Computed values

cubic double perovskite Sr2NiWO6, under 2 GPa | PBE | calculated bandgap energy: 1.10 eV [observed: Sr2NiWO6 (I4/m) at ambient pressure: band gap = 3.17 eV (powder, diffuse reflectance)]
WNb3S7Se [P3m1], -0.5% biaxial strain in the (0001) plane | PBE+D3(BJ) | calculated bandgap energy: 0.00 eV
CuAu-I-type MnPd, strained +3.6% in shear between [100] and [001] | PBE | highest spin magnetic moment among all atomic sites: 3.799 μ_B | ΔE vs. the undeformed cell: 5.432 meV per atom | τ_shear: 3.276 GPa [observed: unstrained MnPd (CuAuI type, P4/mmm): ordered moment = 4.4 μB (for Mn, 298 K, neutron diffraction)]
YSc6InN8 [Cmmm] | PBE | calculated bandgap energy: 0.45 eV
B19 TiPd, +4.5% uniaxial deformation along [010] | PBE (remark: without LO-TO splitting) | highest-frequency Γ mode without LO–TO splitting: 220 cm⁻¹
ScPb2NbO6 [Amm2, no. 38] | vdW-DF (remark: doubtful) | conduction-band effective mass: 1.53 m0
Sn4SiC3 [Pmm2], at 2 GPa | LDA | density of states within about 0.2 eV of the Fermi energy: 0.338 states/eV per atom
Cu3TaAs2I2 [Cmm2, no. 35], (010) biaxial strain, ε = +1.5% | PBEsol | lattice parameter along the a axis: 8.192 Å | cell length b: 8.068 Å | c: 5.886 Å | density: 6.618 g cm⁻³ | mean nearest-neighbor separation: 2.461 Å | smallest first-neighbour distance of copper: 2.389 Å
Sr2ZnH6 [I4/mmm, no. 139] | PET-MAD-S 1.6 (machine-learned potential) | lowest Γ-point phonon frequency excluding acoustic modes (imaginary reported as negative): -326.3 cm⁻¹
Ca2TiSiO6 [Fm-3m], -1.2% uniaxial strain along [001] | rigid-ion Morse (force field) | ΔE vs. the undeformed cell: 0.777 meV per atom | σ_uniaxial (tensile > 0): -2.022 GPa
Ga4AlAs5 [R3m, no. 160] | PBE | volume per atom: 23.7 Å³/atom
In2CS [P3m1, no. 156] | PBE0 | calculated bandgap energy: 1.10 eV
SnGe8Si [Cm, no. 8], (001) biaxial strain, ε = +1.5% | PBEsol | lattice parameter along the a axis: 13.64 Å | cell length b: 4.121 Å | c: 9.918 Å | density: 5.028 g cm⁻³ | mean nearest-neighbor separation: 2.464 Å | smallest first-neighbour distance of tin: 2.603 Å
RbAgO [I4/mmm, no. 139] | GLLB-SC (remark: doubtful) | reciprocal of the direction-averaged inverse hole effective mass: 3.445 m0
WS2, nanosheet, under an in-plane biaxial strain of +1.5% | GFN1-xTB (tight binding) | calculated direct band gap: 1.912 eV
TaNbC2 [P4/mmm, no. 123] | WC (remark: without LO-TO splitting) | highest-frequency Γ mode without LO–TO splitting: 623 cm⁻¹
Sn2Ge2SeTe3 [Pm, no. 6] | rev-vdW-DF2 | ΔEf: -0.21 eV/atom
NaH [Fm-3m, no. 225], (001) biaxial strain, ε = -0.5% | SevenNet-0 (machine-learned potential) | volume per atom: 14.0 Å³/atom [observed: unstrained NaH (Fm-3m): volume = 14.53 Å³/atom (diffraction)]
Na2HgO2 [I4/mmm, no. 139], strained +1.2% in shear between [100] and [001] | PBE | ΔE vs. the undeformed cell: 0.096 meV per atom | τ_shear: 0.159 GPa
ZrS3 [P2_1/m, no. 11], (001) biaxial strain, ε = -1% | r2SCAN+rVV10 | calculated direct band gap: 1.447 eV [observed: unstrained ZrS3 (ZrSe3 type, P21/m): smallest direct gap = 2.57 eV (single crystal, E perpendicular to b, optical absorption)]
MnFeNi6 [P4/mmm, no. 123], +1.6% uniaxial deformation along [001] | PBE | volume per atom: 11.3 Å³/atom
Sn2SSe [R-3m, no. 166] | PBEsol | ΔEf: -0.45 eV/atom
antifluorite Li2Te [Fm-3m, no. 225], +1.5% uniaxial deformation along [001] | PBEsol+D3(BJ) | lowest Γ-point phonon frequency excluding acoustic modes (imaginary reported as negative): 285.9 cm⁻¹
CaCl2 [R-3m, no. 166] | PBE+D3(BJ) | static k value: 5.5 [observed: CaCl2 (deformed rutile, Pnnm): static permittivity = 10.5]